Task: estimate the r2SCAN+rVV10 result for LiTlBr₄(110) (No. 14).
Answer: surface energy 0.16 J/m²

Q: What does DFT (r2SCAN) give for AlSi (No. 13)?
A: The volume is 18.4 Å³ per atom.

Q: What does DFT (r2SCAN) give for YRhSb(101̄0) (No. 189)?
A: The surface energy is 1.13 J/m².

Task: estimate the DFT (r2SCAN) result for Hf2SiO6 (P-1).
Answer: density 7.99 g/cm³ and energy above competing phases 48 meV/atom

Q: What does DFT (r2SCAN) give for IrOF₄ (No. 165)?
A: The energy of formation is -1.41 eV per atom.

Task: estimate the r2SCAN+rVV10 result for Y₂Cu₃As₄ (No. 63).
Answer: density 6.96 g/cm³, energy above competing phases 26 meV/atom, cohesive energy 4.53 eV/atom and states at Fermi level 0.24 per eV per atom

Q: What does r2SCAN+rVV10 give for RuPd3P5 (Pc)?
A: The volume is 15.6 Å³ per atom.

Q: What does DFT (r2SCAN) give for RbMnTe2 (I-4m2)?
A: The largest atomic moment is 4.16 μB, the magnetisation is 0.33 T, the size of the spin polarisation at Fermi level is 100 % and the lead of parallel spins over the best other order is 31 meV per magnetic atom.

Task: estimate the DFT (PBEsol) result for Co₃ZnAl₂ (No. 123).
Answer: density 7.29 g/cm³, energy above competing phases 11 meV/atom and states at Fermi level 0.34 per eV per atom

Task: estimate the DFT (r2SCAN) result for Mn₄SiSe₂ (No. 139).
Answer: volume 21.2 Å³ per atom

Q: What does r2SCAN with spin-orbit coupling, self-consistent give for Hf₂FeAl₃ (No. 53)?
A: The self-consistent anisotropy constant K in r2SCAN is 0.22 MJ/m³ and the self-consistent anisotropy energy per magnetic atom in r2SCAN is 0.137 meV.

Task: estimate the r2SCAN+U result for Hf₂TiO₅ (No. 2).
Answer: largest atomic moment 1.26 μB, magnetisation 0.00 T and lead of parallel spins over the best other order -21 meV per magnetic atom

In the lab, SiO2 (P3121) shows a band gap of 9.0 eV (quartz, approximate).
Q: What does hybrid DFT (HSE06) give for SiO₂ (No. 152)?
A: The computed band gap is 7.87 eV.

Q: What does r2SCAN+rVV10 give for CuNiFeS₄ (No. 74)?
A: The computed band gap is 0.00 eV.

Task: estimate the r2SCAN+rVV10 result for Sr12Pb4Po3Te13 (Im-3m).
Answer: net moment 0.00 μB per atom

In experiments on HfZn2 (Fd-3m), the volume is 16.34 Å³/atom (diffraction).
Task: estimate the DFT (r2SCAN) result for HfZn2 (P6/mmm).
Answer: volume 16.5 Å³ per atom

Q: What does DFT (r2SCAN) give for Sr2ZrO4 (Pbca)?
A: The net moment is 0.00 μB per atom.

Task: estimate the DFT (r2SCAN) result for Mg3MoN4 (P1).
Answer: energy of formation -0.91 eV per atom

Experiment gives Ni3S4 (Fd-3m) a formation enthalpy of -301.11 kJ/mol, or -0.44583 eV/atom (298 K).
Task: estimate the DFT (r2SCAN) result for polydymite (Ni₃S₄).
Answer: energy of formation -0.48 eV per atom

Task: estimate the DFT (r2SCAN) result for Ti₂TaC (No. 11).
Answer: energy of formation -0.51 eV per atom

Q: What does DFT (r2SCAN) give for SiB₅C (No. 12)?
A: The net moment is 0.00 μB per atom.

Q: What does DFT (r2SCAN) give for K2NiF4-type Ca₂SiO₄(001)?
A: The ionization potential is 4.07 eV.

Task: estimate the hybrid DFT (HSE06) result for Mg3VO4 (P2/c).
Answer: computed band gap 3.14 eV

Task: estimate the DFT (r2SCAN) result for MgSi5 (P3).
Answer: net moment 0.00 μB per atom

Task: estimate the r2SCAN+U result for Cs₂Cu₃TiF₁₂ (No. 166).
Answer: largest atomic moment 0.80 μB, magnetisation 0.00 T and lead of parallel spins over the best other order -20 meV per magnetic atom

Q: What does DFT (r2SCAN) give for Ca₃Ti₂VN₆ (No. 11)?
A: The net moment is 0.00 μB per atom.

Q: What does DFT (r2SCAN) give for CaPt₃P₂F₂ (No. 12)?
A: The energy of formation is -1.81 eV per atom.

Q: What does DFT (r2SCAN) give for Sc₃HfPt₄PbBi₃ (No. 215)?
A: The volume is 22.7 Å³ per atom.

Task: estimate the HSE06 with spin-orbit coupling result for Cs2AuBi (Cmcm).
Answer: share of Rashba's pattern in the conduction edge's spins in HSE06 0.00 %, valley splitting of the valence edge in HSE06 0.000 meV and excess of the least direct gap over the band gap with spin-orbit coupling in HSE06 0.10 eV

Task: estimate the r2SCAN+rVV10 fit to orders result for CrTeBr (No. 109).
Answer: magnon bandwidth by the fit to orders 135 meV, Curie-Weiss temperature by the fit to orders 443 K and mean-field Curie temperature by the fit to orders 443 K

Q: What does r2SCAN+rVV10 give for PdTiS₂ (No. 62)?
A: The volume is 15.8 Å³ per atom.

Q: What does r2SCAN+U give for AlMo₂(BO₃)₃ (No. 150)?
A: The computed band gap is 3.74 eV.